Computed values

Task: estimate the r2SCAN result for the (110) face of ordered Ga₀.₅Al₀.₅Bi (space group I-42d) (film thickness 6.7 Å) (remark: doubtful: the gap is so narrow that the bands may be crossed or inverted).
Answer: calculated direct band gap 0.409 eV

Q: What does HSE12s+SOC give for the (001) surface of Ta2MoO6 (space group P42/mnm) (12.8 Å film) (remark: doubtful: the cell isn't fully relaxed)?
A: The calculated direct band gap is 0.458 eV.

Task: estimate the r2SCAN+D3(BJ) result for a sheet of Te2Se (space group P63mc) (2 layers).
Answer: calculated direct band gap 0.823 eV

Q: What does TPSS give for the (100) surface of GaAl4P4As (space group Imm2) (7.8 Å film)?
A: The calculated direct band gap is 1.469 eV.

Q: What does HSE03 give for the (001) face of AlNbO₄ (aluminium niobate) (space group P2/c) (film thickness 9.7 Å)?
A: The calculated direct band gap is 4.059 eV.

Q: What does mBEEF give for the (100) face of ordered Mg₀.₂Hg₀.₈S₀.₂Te₀.₈ (space group Imm2) (film thickness 9.1 Å)?
A: The calculated direct band gap is 0.597 eV.

Q: What does EV93 give for the (100) face of RbCl₃ (space group P-1) (film thickness 22.0 Å) (remark: doubtful: the run may have ended in a false, metastable or unconverged electronic or spin state)?
A: The calculated direct band gap is 2.445 eV.

Task: estimate the HSEsol result for the (010) face of Y₂S₂Se (space group Immm) (film thickness 10.7 Å).
Answer: calculated direct band gap 3.028 eV

Task: estimate the rev-vdW-DF2 result for a 2D slab of HfSn₄SSe₉ (space group Cm) (2 monolayers).
Answer: calculated direct band gap 0.664 eV

Task: estimate the PBE0@PBE result for the (110) face of zircon-type hafnium orthosilicate (film thickness 4.6 Å).
Answer: calculated direct band gap 6.554 eV

Task: estimate the PBEsol result for the (001) face of LaAl₃O₆ (space group C2/c) (film thickness 8.2 Å).
Answer: calculated direct band gap 3.135 eV

Task: estimate the HSE06 result for the (010) surface of Bi3PS3 (space group P21/m) (4.1 Å film).
Answer: calculated direct band gap 1.646 eV

Task: estimate the HSE06 result for the (110) face of Cs₂Zn₂STe₂ (space group C2/m) (film thickness 12.4 Å).
Answer: calculated direct band gap 2.958 eV

When bulk Ca2CdAs2 (Cmc21) is measured, the band gap is 1.0 eV (UV/vis absorption).
Q: What does HSE06 give for the (010) face of Ca₂CdAs₂ (space group Cmc2₁) (film thickness 16.2 Å)?
A: The calculated direct band gap is 1.189 eV.

Task: estimate the HISS+SOC result for a thin film exposing the (010) face of KLi₂Sb (thickness ≈ 14 Å, indices referred to the ordered cell, In substituted for the outermost Li).
Answer: calculated direct band gap 1.629 eV

Q: What does PBEsol+D3(BJ) give for the (11-20) surface of KZnP (space group P63/mmc) (8.1 Å film)?
A: The calculated direct band gap is 1.555 eV.